Formula & Symmetry & System & Functional & Remark & Result & measured \\
\hline
YMnPdSi₂ & - & (100) thin film, around 8 angstroms thick, outermost manganese swapped out for copper & PBEsol+DMFT & - & largest long-lived d-shell local moment in the paramagnetic state 2.673 μ_B; maximum short-time (τ = 0) d-shell moment 3.055 μ_B & - \\
CsC & P31m & neutral vacant Cs site (site 1 of 2), cell size N_atoms = 36 & GGA-PBEsol & - & average outward movement of the atoms coordinating the defect site 0.271 Å; greatest distance moved by any host atom 0.931 Å & - \\
Ni₆BSi₂ & P31m & neutral vacant Ni site (12-fold site), 27 atoms per supercell, pure elements as reference & DFT-LDA & doubtful: it includes the strain energy of another functional's geometry & E_form 1.91 eV & - \\
BaAg₄Sb₂(100) surface & P4₂/mnm & 4.2-Å-thick slab & r2SCAN meta-GGA & - & work function φ 3.94 eV & - \\
TiNb2Ge2 & P4/mbm & - & GGA-PBEsol & - & atomic volume 16.1 Å3/atom & - \\
FeSi-type RuSi & P213 & Au substituting for Si, 1 in 16 & HSE06 hybrid DFT & - & calculated widest gap in the density of states around EF 0.260 eV; calculated energy gap between occupied and unoccupied states 0.000 eV & undoped RuSi (P213): band gap 0.31 eV (activated resistivity) \\
Ba3Sr2SnS6 & C2 & - & GGA-PBEsol & doubtful & hole eff. mass (directional harmonic avg.) 1.326 m_e & - \\
PtCuAl₆ & P4/mmm & neutral vacant Cu site, 32 atoms per supercell, pure elements as reference & DFT-LDA & doubtful: it includes the strain energy of another functional's geometry & E_form 0.46 eV & - \\
Au₃Ag₇ & C2/m & - & DFT-LDA & doubtful: it includes the strain energy of another functional's geometry & formation energy -0.02 eV atom⁻¹ & - \\
K₃H₂F(100) surface & Immm & 9.7-Å-thick slab & PBEsol+D3(BJ) & - & E_vac − E_VBM 3.51 eV & - \\
HfNb₂Mo₃ & P4/mmm & Ta dopant on a Nb site, 1/8 substitution & r2SCAN meta-GGA & - & electronic DOS in a window of about ±0.4 eV centered on the Fermi energy 1.018 states/eV per atom & - \\
D024 ZrPt3 & P63/mmc & (0001) surface, 20.8 Å film & r2SCAN meta-GGA & - & electronic DOS in a window of about ±0.2 eV centered on the Fermi energy 0.278 states/eV per atom & - \\
ordered Sc₀.₂In₀.₄Ga₀.₄N & Cm & - & MS1 & doubtful & hole eff. mass (directional harmonic avg.) 0.480 m_e & - \\
Mn₂CoAl & F4̄3m & Nb dopant on a Co site, 1/8 substitution & HSE06 hybrid DFT & doubtful: the moment doesn't fit the electron count, so bands are partly filled on this k-mesh & calculated energy gap between occupied and unoccupied states 0.000 eV; M_tot per cell 61.75 μ_B; maximum site-projected spin moment 3.774 μ_B & - \\
Co₂ZnAl₃(110) surface & P4/mmm & 6.1-Å-thick slab & HSE06 hybrid DFT & doubtful & spin polarization around the Fermi energy -16.93 % & - \\
Hf₃Co₃Ga & Cmcm & neutral vacant Co site (9-fold site), cell size N_atoms = 42 & r2SCAN meta-GGA & - & average outward movement of the atoms coordinating the defect site -0.017 Å; greatest distance moved by any host atom 0.237 Å & - \\
Sr3Cu2Ga7 & C2/m & - & r2SCAN meta-GGA & - & lattice constant a 9.792 Å; b 5.662 Å; lattice parameter c 9.277 Å; crystal density 6.051 g/cm^3; nearest-neighbor distance averaged over all atoms 2.748 Å; β (conventional cell) 110.5 ° & - \\
La2Rh5B4 & Fmmm & - & r2SCAN meta-GGA & - & lattice constant a 5.520 Å; b 10.05 Å; lattice parameter c 11.31 Å & a = 5.515, b = 9.964, c = 11.343 Å (on the paper's own axes) \\
La3Cu4Zn7 & C2/m & neutral La-on-Cu antisite (9-fold site), 28-atom cell, from the pure elements & MACE-MPA-0 (machine-learned potential) & - & E_form 0.90 eV & - \\
Sc₄SnSe₃ & Cmmm & - & DFT-LDA & - & electronic DOS in a window of about ±0.4 eV centered on the Fermi energy 0.490 states/eV per atom & - \\
LaSc₂Ga₂(100) surface & I4/mmm & 4.4-Å-thick slab & GGA-PBEsol & - & work function φ 2.98 eV & - \\
Mg2Y3 & P4/mmm & neutral Y interstitial, 40-atom cell & GGA-PBEsol & - & electronic DOS in a window of about ±0.4 eV centered on the Fermi energy 1.154 states/eV per atom & - \\
Mn₂TiCrTe₆ & R3 & neutral Te on the Mn site (next to 6 Te and 1 Ti), cell size N_atoms = 30 & GGA-PBEsol & - & electronic DOS in a window of about ±0.4 eV centered on the Fermi energy 0.704 states/eV per atom; spin polarization around the Fermi energy 2.85 %; M_tot per cell 2.65 μ_B; maximum site-projected spin moment 3.205 μ_B & - \\
KMnCl₃ & P2₁/m & - & GGA-PBEsol & not the ground state; without LO-TO splitting & highest optical phonon frequency at Γ 331 1/cm & - \\
Zr₃Pd₂Zn₇ & C2/m & - & HSE06 hybrid DFT & - & electronic DOS in a window of about ±0.4 eV centered on the Fermi energy 0.679 states/eV per atom & - \\
ZrTa₂WC₄ & C2/m & - & r2SCAN meta-GGA & - & atomic volume 11.3 Å3/atom & - \\
Ta5W3 & P4/mmm & (110) surface, 9.1 Å film & r2SCAN meta-GGA & - & specific surface energy 2.90 J/m² & - \\
CaSn₂S₄ & Ama2 & neutral Sn on the S site (4-fold site), cell size N_atoms = 28 & HSE06 hybrid DFT & - & average outward movement of the atoms coordinating the defect site 0.401 Å; greatest distance moved by any host atom 1.259 Å & - \\
YbPt2B & P6222 & (11-20) surface, 3.6 Å film & HISS & doubtful: it includes the strain energy of another functional's geometry & specific surface energy 1.39 J/m² & - \\
ordered Zr₀.₇₅Ti₀.₂₅S₂ & - & neutral vacant S site (next to 3 Zr) in a sheet, cell size N_atoms = 36 & GGA-PBEsol & doubtful & work function φ 5.28 eV & - \\
ScPbIO₆ & P312 & neutral Cu interstitial defect, 27 atoms per supercell, pure elements as reference & r2SCAN meta-GGA & doubtful: two programs disagree under PBEsol & E_form 1.26 eV & - \\
G-phase MnAl₁₂ & - & Ga dopant on an Al site, 1/24 substitution & r2SCAN+SOC & - & electronic DOS in a window of about ±0.4 eV centered on the Fermi energy 0.285 states/eV per atom & - \\